Simulation summary

crystal	space group	case	observed	method	remark	ionisation energy [eV]
GaSiCN	P3m1	(11-20) surface plane	-	r2SCAN	-	5.50
nickel niobate	Pbcn	(211) surface plane	-	r2SCAN+U	-	6.82
CsHgScTe3	Cmcm	(130) surface	-	r2SCAN	-	4.74
chalcopyrite cadmium silicon phosphide	-	(110) surface plane	-	r2SCAN	-	5.72
CaNi2O4	P2/c	(121) surface plane	-	r2SCAN	-	4.46
LaIn3S6	P21/m	(10-1) surface plane	-	r2SCAN	-	6.23
TlPb2InSe4	Cmmm	(201) surface plane	-	r2SCAN	-	4.83
Cu2Pt4SiB2S10	P2221	(010) surface plane	-	r2SCAN	-	6.31
Ta2TeO8	P21/c	(100) surface plane	-	r2SCAN	-	6.72
Cd2InAsS2	Cmc21	(010) surface	-	r2SCAN+rVV10	-	5.52
BaLa2GeTe2	P-3m1	(01-12) surface plane	-	r2SCAN	-	3.56
Hg3Te2I2	Cmm2	(110) surface plane	-	r2SCAN+rVV10	-	5.46
TiSnCl6	R-3	(01-12) surface plane	-	r2SCAN+rVV10	-	6.87
AlCrP2O2N4	P-1	(100) surface plane	-	r2SCAN	-	7.33
NiPtO3	P21/c	(001) surface	-	r2SCAN	-	6.00
zinc diarsenide	P21/c	(100) surface plane	-	r2SCAN	-	4.50
KAgTa2Si4O14	P21	(100) surface plane	-	r2SCAN	-	6.47
CaSiTeO6	P-6c2	(0001) surface plane	-	r2SCAN	-	4.74
AlVO2(OH)2	C2/m	(100) surface plane	-	r2SCAN+rVV10	-	3.27
KYHf3CN4	R3m	(11-20) surface plane	-	r2SCAN	-	2.82
Th2N2S	P-3m1	(01-11) surface plane	-	r2SCAN	-	4.51
CaLu2O4	Pnma	(001) surface plane	-	r2SCAN	-	5.60
rutile tin dioxide	-	(110) surface plane	SnO2 (rutile, P42/mnm): ionisation energy 8.5 eV	r2SCAN	-	7.68
magnesium orthovanadate	R-3m	(02-21) surface plane	-	r2SCAN	-	7.75
BaLa2O4	Fd-3m	(311) surface plane	-	r2SCAN	-	3.42
lead(II) arsenate	P21/c	(100) surface plane	-	r2SCAN	-	5.78
zincblende boron phosphide	-	(110) surface plane	-	r2SCAN+rVV10	-	5.71
LaNdRhIrO6	P21	(101) surface plane	-	r2SCAN	4f levels left out	3.49
nitryl fluoride	C2/c	(100) surface plane	-	r2SCAN+rVV10	-	9.16
Cs2MgGeTe4	I-42m	(110) surface plane	-	r2SCAN+rVV10	-	3.24
BeGaBO4	I212121	(110) surface plane	-	r2SCAN	-	6.39
NaCl-type magnesium selenide	-	(100) surface plane	-	r2SCAN+rVV10	-	5.53